Computed values

| Formula | Space group | Case | Method | Remark | Result | expt. |
|---|---|---|---|---|---|---|
| IrLaNaSr2 | P4/mmm, tetragonal | - | PET-MAD-S 1.6 (machine-learned potential) | - | E_form -0.27 eV atom⁻¹ | - |
| wurtzite InN | - | uniaxial strain ε = -0.8% along [11-20] | AM05 | - | cell volume per atom 15.7 Å^3/atom | unstrained InN (P63mc): volume = 15.39 Å³/atom (diffraction) |
| CuHfRuSc | F-43m, cubic | - | MACE-MPA-0 (machine-learned potential) | without LO-TO splitting | maximum zone-center phonon frequency (no LO-TO splitting) 210 1/cm | - |
| C4TaV3 | Pm-3m, cubic | - | DFT (r2SCAN) | - | cell volume per atom 9.6 Å^3/atom | - |
| AlNaSe2 | I-42d, tetragonal | - | DFT (LDA) | - | effective mass of electrons 0.21 m_e | - |
| ordered RbCd0.5Zn0.5P | P-6m2, hexagonal | - | DFT-PBEsol | - | K0 36 GPa | - |
| Ag3La4Zn | P4/mmm, tetragonal | at 2 GPa | DFT (r2SCAN) | - | cell volume per atom 26.5 Å^3/atom | - |
| C40 CrSi2 | P6222 | - | AM05 | doubtful: it includes the strain energy of another functional's geometry | E_form -0.54 eV atom⁻¹ | formation enthalpy = -24 kcal/mol (C40) |
| Ag3Al2GaLi3Sc3 | Imm2, orthorhombic | +1% (001) biaxial strain | r2SCAN+D3(BJ)-ATM | - | total energy per atom referenced to zero strain 1.200 meV per atom; average in-plane stress (tensile positive) 1.160 GPa | - |
| NiSn | P63/mmc, hexagonal | - | DFT-PBEsol | - | N(E) within ~0.2 eV of EF 0.516 states/eV per atom; average band velocity magnitude at EF 7.072 10⁵ m/s | - |
| Br2Cl2CsInRb2 | P2/m, monoclinic | - | SCAN+rVV10 | - | cell volume per atom 38.5 Å^3/atom | - |
| BiBrTe | P21/m, monoclinic | - | DFT (LDA) | - | lowest Γ-point phonon frequency excluding acoustic modes (imaginary reported as negative) 29.04 1/cm | - |
| ordered Cs0.25Rb0.75Sr0.5Ca0.5As | Fmm2, orthorhombic | - | hybrid DFT (HSE06) | doubtful: it includes the strain energy of another functional's geometry | enthalpy of mixing ΔH_mix from the P-4m2 end members Rb2SrCaAs2 and Cs2SrCaAs2 1.452 meV per atom | - |
| Ca3GeO | Imma, orthorhombic | - | DFT (LDA) | - | E_form -1.73 eV atom⁻¹ | - |
| IrSbTe | P213, cubic | - | LAK | - | calculated VBM–CBM gap 1.14 eV | - |
| Nb3Ta4 | P6/mmm, hexagonal | - | TM | - | E_form 0.14 eV atom⁻¹ | - |
| ordered SbTeI0.75Cl0.25 | Cm, monoclinic | - | r2SCAN+D3(BJ) | - | crystal density 5.471 g/cm³; mean nearest-neighbor separation 3.000 angstrom; unit cell dimension a 27.66 angstrom; lattice parameter b 4.247 angstrom; unit cell dimension c 7.333 angstrom; lattice parameter β (conventional cell) 95.01 ° | - |
| Cu2InAlSe4 | I-4 | - | PBEsol+D3 | - | cell volume per atom 22.1 Å^3/atom | - |
| Y2ScInO | P4/mmm | - | MACE-MPA-0 (machine-learned potential) | - | K0 77 GPa | - |
| CdHfRu2 | P4/mmm, tetragonal | - | mBEEF | - | N(E) within ~0.2 eV of EF 0.692 states/eV per atom; average band velocity magnitude at EF 4.025 10⁵ m/s; spin polarisation in the vicinity of the Fermi level -23.57 %; maximum spin magnetic moment on a single atom 0.418 Bohr magnetons | - |
| AlHKSb | R3m, rhombohedral | - | PET-MAD-S 1.6 (machine-learned potential) | - | lowest Γ-point phonon frequency excluding acoustic modes (imaginary reported as negative) 89.30 1/cm | - |
| ordered BaAgP0.5As0.5 | Amm2, orthorhombic | - | PET-OMat-S (machine-learned potential) | - | maximum phonon frequency at Γ (simulation cell) 239.5 1/cm | - |
| CaIn2O4 | Fd-3m, cubic | - | hybrid DFT (HSE06) | - | E_form -2.04 eV atom⁻¹ | - |
| Au2O2Sr | I41/amd, tetragonal | - | BEEF-vdW | without LO-TO splitting | maximum zone-center phonon frequency (no LO-TO splitting) 511 1/cm | - |